Computed values

Formula & Space group & Case & Functional & Remark & Result & observed \\
\hline
intermetallic IrCo$_5$Ag$_2$ & Amm2, No. 38 & +0.5% uniaxial strain along [001] & HISS & - & DOS within ~0.2 eV of E$_F$ 0.312 states/eV per atom; spin polarisation near the Fermi level -39.72 %; largest on-site spin moment 2.099 μB & - \\
D03-ordered AlFe$_3$ & - & -1.2% uniaxial strain along [111] & PBEsol+DMFT & - & maximum PM-phase persistent d-shell moment 2.198 μB; instantaneous d-shell moment (maximum over sites) 2.529 μB & - \\
lithium titanium niobium oxide Li$_2$Ti$_7$Nb$_6$O$_{30}$ & P3, No. 143 & - & DFT-r2SCAN & doubtful & m$_e$* 2.10 m₀ & - \\
Mg$_3$Cd$_3$S$_2$Se$_4$ & P3m1, No. 156 & - & SevenNet-0 (machine-learned potential) & - & lowest optical-branch frequency at the BZ center (negative for an imaginary mode) 24.55 1/cm & - \\
Ru4Pt2NiAl7 & C2/m & - & PET-OMat-S (machine-learned potential) & without LO-TO splitting & top zone-centre optical mode 369 1/cm & - \\
strontium lanthanum copper sulfide SrLaCuS$_3$ & Cmcm, No. 63 & -0.8% uniaxial strain along [010] & DFT-PBEsol & - & ΔE vs. the undeformed cell 0.262 meV/atom; uniaxial stress (+ tensile, − compressive) -0.399 GPa & - \\
barium strontium germanide BaSrGe$_4$ & P2/m, No. 10 & - & DFT-PBEsol & - & average volume per atom 26 A^3/atom & - \\
intermetallic Nb$_2$Mn$_3$Co & R$\bar{3}$m, No. 166 & - & MACE-MPA-0 (machine-learned potential) & - & elastic stiffness constant C$_{44}$ 63.02 GPa; ν$_{VRH}$ 0.336; polycrystalline longitudinal sound velocity 5.319 km s⁻¹; transverse acoustic velocity v$_T$ in polycrystalline form 2.645 km s⁻¹; elastic-constant Debye temperature T$_D$ 376.2 K & - \\
intermetallic Pt$_7$Mn$_4$ & P$\bar{1}$, No. 2 & - & PET-OMat-S (machine-learned potential) & not the ground state & average volume per atom 15 A^3/atom & - \\
intermetallic FePtPdCo & I$\bar{4}$m2, No. 119 & - & EAM (force field) & - & lowest optical-branch frequency at the BZ center (negative for an imaginary mode) 111.4 1/cm & - \\
intermetallic NbPtAg$_3$Pd & P1, No. 1 & - & r²SCAN-L & doubtful: it includes the strain energy of another functional's geometry & total-energy difference E − E(ordered Pm) -0.662 meV/atom & - \\
Hf$_4$Si$_2$GeZn & P$\bar{6}$m2, No. 187 & - & HISS & - & DOS within ~0.2 eV of E$_F$ 0.478 states/eV per atom & - \\
Yb4SiSe3 & Pmmm & - & SG4 & doubtful: it includes the strain energy of another functional's geometry & total-energy difference E − E(ordered I4/mmm) -20.55 meV/atom & - \\
MnCu$_2$GeS$_4$ & I$\bar{4}$2m, No. 121 & +1% biaxial strain in the (001) plane & DFT-PBEsol & - & DOS within ~0.2 eV of E$_F$ 0.111 states/eV per atom; spin polarisation near the Fermi level 10.55 %; largest on-site spin moment 3.969 μB; ΔE vs. the undeformed cell 0.951 meV/atom; average in-plane normal stress (+ tensile, − compressive) 0.903 GPa & unstrained MnCu2GeS4 (Pmn21): ordered moment 4.3 μB (for Mn, neutron diffraction) \\
intermetallic ScPtAg$_2$ & P4/mmm, No. 123 & - & AM05 & - & theoretical bandgap 0.0 eV & - \\
Al$_4$CN$_2$Se & I$\bar{4}$2m, No. 121 & - & PBEsol+D3(BJ) & - & theoretical direct gap E$_g$,dir 0.346 eV & - \\
intermetallic Sc$_2$Co$_2$Al & Immm, No. 71 & - & PBEsol+DMFT & - & theoretical bandgap 0.0 eV & - \\
copper germanide Cu$_3$Ge & I4/mmm, No. 139 & - & DFT-r2SCAN & - & DOS within ~0.2 eV of E$_F$ 0.248 states/eV per atom; mean carrier speed at the Fermi energy 8.945 10⁵ m/s & - \\
intermetallic CaLaAuCu & F$\bar{4}$3m, No. 216 & - & DFT-r2SCAN & - & DOS within ~0.2 eV of E$_F$ 0.677 states/eV per atom; mean carrier speed at the Fermi energy 4.850 10⁵ m/s; Hill shear modulus 23.30 GPa; polycrystalline Young's modulus (Hill) 62.10 GPa; elastic stiffness constant C$_{11}$ 91.88 GPa; elastic stiffness constant C$_{12}$ 46.75 GPa & - \\
LiC2S2 & C2/m & - & DFT-r2SCAN & - & formation enthalpy -0.2 eV atom⁻¹ & - \\
calcium tungsten nitride Ca$_3$W$_2$N$_6$ & I4/mmm, No. 139 & +1% biaxial strain in the (001) plane & DFT-r2SCAN & - & a 3.932 Å; c lattice constant 19.59 Å; volumetric mass density 6.270 g/cm3; mean distance to the closest neighbouring atom 2.056 Å; smallest first-neighbour distance of tungsten 1.806 Å; longest W–neighbour distance in the first coordination sphere 2.004 Å & - \\
sodium lithium ruthenium sulfide NaLiRu$_2$S$_6$ & C2, No. 5 & - & revTPSS & - & theoretical direct gap E$_g$,dir 0.587 eV & - \\
intermetallic La$_3$Fe$_2$Co$_6$Ni & R$\bar{3}$m, No. 166 & - & PBEsol+DMFT & - & maximum PM-phase persistent d-shell moment 1.953 μB; instantaneous d-shell moment (maximum over sites) 2.426 μB & - \\
Nb3Ag & P4/nmm & - & DFT-PBEsol & - & K$_0$ 170 GPa & - \\